DFT results

| compound | symmetry | case | method | remark | average volume per atom [Å3/atom] | lab value |
|---|---|---|---|---|---|---|
| TaN2F4 | P-1, No. 2 | -1.5% uniaxial strain along [001] | rVV10 | doubtful: a label or description may not fit the structure that was computed | 16.6 | - |
| In2AlNP2 | I-4m2 | - | HSE06 | - | 20.2 | - |
| GaTa3 | P4/mmm, No. 123 | - | GAM | - | 17.3 | - |
| SrSb2SnO6 | R3, No. 146 | +4.5% uniaxial strain along [0001] | r2SCAN | doubtful | 18.6 | - |
| AlIn2Sc | P4/mmm, No. 123 | - | optB88-vdW | - | 21.4 | - |
| AuLaSi | P6_3mc, No. 186 | - | OFR2 | - | 22.7 | - |
| wurtsalt ZnZrN2 | P3m1 | at 5 GPa | PBEsol | - | 11.8 | - |
| TiPtAl | P63/mmc | +2.4% uniaxial strain along [11-20] | EAM (force field) | - | 16.6 | - |
| AgLi5 | P-62m, No. 189 | - | HISS+SOC | - | 18.5 | - |
| TiIr | Cmmm | - | SOGGA | - | 14.5 | TiIr (P4/mmm): volume = 14.74 Å³/atom (diffraction) |
| AlZnPdTi | F-43m, No. 216 | - | r2SCAN | - | 14.8 | - |
| rock-salt aluminium phosphide | Fm-3m, No. 225 | - | HISS | - | 15.8 | - |
| Au2CuAl | Cmmm | - | PET-OMat-S (machine-learned potential) | - | 15.6 | - |
| Sn3TiO8 | C222, No. 21 | - | rigid-ion Morse (force field) | - | 12.8 | - |
| L12 Zn3Nb | - | - | PET-OMAD-S (machine-learned potential) | - | 14.6 | volume = 15.22 Å³/atom (diffraction) |
| TlLiNaSb | R3m, No. 160 | - | PBEsol | doubtful: it relaxed to a cell whose proportions differ from the given one's by over 8% | 27.2 | - |
| Cs2PtF4Cl2 | I4/mmm | -1% uniaxial strain along [001] | PBEsol | - | 22.6 | - |
| MgScTa | P3m1 | - | revTPSS | - | 20.6 | - |
| Al7GaC2O8 | Cm | - | r2SCAN | - | 12.5 | - |
| CsNa2BiF6 | R3 | - | PBEsol | - | 17.4 | - |
| MgCdSi2P4 | I-4 | -1.2% biaxial strain in the (001) plane | r2SCAN | - | 20.9 | - |
| AgBeAs | P63/mmc | - | PET-MAD-S 1.6 (machine-learned potential) | - | 17.2 | - |
| Ga2RhV5 | P-4m2, No. 115 | - | r2SCAN | - | 13.3 | - |
| Sn2VTa | I4mm, No. 107 | - | r2SCAN | - | 20.8 | - |